Computed values

compound  symmetry  case  theory  remark  result  measured
wolframite-type MnMoO4  P2/c  -  GGA-PBEsol  -  heat of formation -1.9 eV/atom  MnMoO4 (C2/m): formation enthalpy -284.8 kcal/mol (298 K, solution calorimetry)
δ-aluminium oxyhydroxide  Pmn2$_{1}$  -  BEEF-vdW  -  B$_{0}$ 132 GPa  bulk modulus 152 GPa (powder, static compression)
SrIn$_{2}$As$_{2}$  P6$_{3}$/mmc  -  DFT-LDA  -  single-crystal elastic constant C33 94.2 GPa; single-crystal elastic constant C44 31.1 GPa; single-crystal elastic constant C66 34.4 GPa  -
vanadium aluminum carbide MAX phase  -  -  LAK  -  lattice parameter a 2.898 angstrom; c 13.219 angstrom  a = 2.91, c = 13.1 Å (MAX phase, single crystal)
ilmenite-type cobalt(II) titanate  -  structure optimized with r2SCAN+U  TASK  -  calculated band gap E$_{g}$ 1.0 eV  band gap 2.28 eV
YIG garnet  -  structure relaxed with r2SCAN+D4  HSE06 hybrid DFT  on the structure from r²SCAN+D4  optical dielectric constant 4.61  electronic permittivity 4.84 (garnet)
L12 scandium trialuminide  Pm-3m  -  revTPSS  -  isotropic shear modulus 77.0 GPa; isotropic modulus of elasticity E 181 GPa; Poisson's ratio (polycrystalline average) 0.176; single-crystal elastic constant C11 192 GPa; single-crystal elastic constant C12 43.9 GPa; single-crystal elastic constant C13 43.9 GPa  shear modulus 68 GPa (L1_2, 298 K), Young's modulus 166 GPa (L1_2, 298 K), Poisson's ratio 0.22 (L1_2, 298 K)
fcc yttrium dihydride  -  -  LAK  -  mean atomic volume 12 Å³ per atom  volume 12.02 Å³/atom (diffraction)
L21 Ru$_{2}$VGe  -  -  GGA-PBEsol  in its own antiferromagnetic order  magnetization M 0.0 μB/atom  -
CsYCdSe3  Cmcm  on the r2SCAN+rVV10 structure  B3LYP  -  calculated minimum direct band gap 3.47 eV  optical gap 2.54 eV (for light along the 11.1 Å axis, at an unstated temperature, by optical absorption, on a single crystal)
zinc-blende aluminium phosphide  F-43m  -  r2SCAN meta-GGA  -  cohesive energy (E$_{c}$) 4.23 eV/atom  cohesive energy 198 kcal/mol (zincblende)
beta-gallium(III) oxide  C2/m  r2SCAN-optimized structure  HSE06 with spin-orbit coupling  -  calculated band gap E$_{g}$ 4.2 eV  band gap 4.6 eV (β)
scheelite-type PWO  -  r2SCAN-optimized structure  B3LYP  -  calculated minimum direct band gap 4.95 eV  band gap 3.9 eV (scheelite)
yttrium tetraboride  P4/mbm  -  BLYP  -  lattice parameter a 7.148 angstrom; c 4.062 angstrom  a = 7.111, c = 4.017 Å
HgSb4S8  C2/c  -  AM05  -  calculated band gap E$_{g}$ 1.0 eV  band gap 1.6 eV (295 K, p-type)
rock-salt SrTe  Fm-3m  -  vdW-DF3-opt2  -  lattice parameter a 6.640 angstrom  a = 6.66 Å (NaCl type, 298 K)
Pb$_{2}$(VO)$_{3}$(SeO$_{3}$)$_{5}$  Pnma  -  r2SCAN meta-GGA  -  lattice parameter a 17.004 angstrom; cell parameter along the b axis 10.737 angstrom; c 9.056 angstrom  a = 17.013, b = 10.71, c = 9.059 Å (293 K, diffraction, on the paper's own axes)
Tl2Te3  Cc  -  vdW-DF2  -  calculated minimum direct band gap 0.65 eV  Tl2Te3 (C2/c): band gap 0.7 eV (single crystal, conductivity and Hall effect)
K$_{2}$Hg$_{3}$Sn$_{2}$S$_{8}$  Aea2  after r2SCAN+rVV10 structural relaxation  HISS  -  calculated minimum direct band gap 3.37 eV  -
rutile stannic oxide  -  -  GGA-PBE  -  single-crystal elastic constant C33 377 GPa; single-crystal elastic constant C44 84.6 GPa; single-crystal elastic constant C66 178 GPa  C33 449.6 GPa (cassiterite (rutile structure), 298 K), C44 103.7 GPa (single crystal), C66 207.4 GPa (cassiterite (rutile structure), 298 K)
perovskite potassium magnesium trifluoride  -  -  HSE06+D3  -  calculated band gap E$_{g}$ 9.7 eV  -
hcp Ru  P63/mmc  -  DFT-LDA  -  B$_{0}$ 369 GPa  bulk modulus 310.6 GPa (single crystal, 298 K, Reuss value from single-crystal elastic constants)
D024 HfPd3  P63/mmc  -  PET-MAD (a learned potential that was trained on r²SCAN), at its own relaxed structure and not DFT's  -  heat of formation -0.9 eV/atom  formation enthalpy -354 kJ/mol
CoSn-type RhPb  -  -  MACE-MPA-0 (a learned potential that was trained on PBE), at its own relaxed structure and not DFT's  -  heat of formation -0.1 eV/atom  formation enthalpy -33 kJ/mol, or -0.171 eV/atom (high-temperature direct synthesis calorimetry)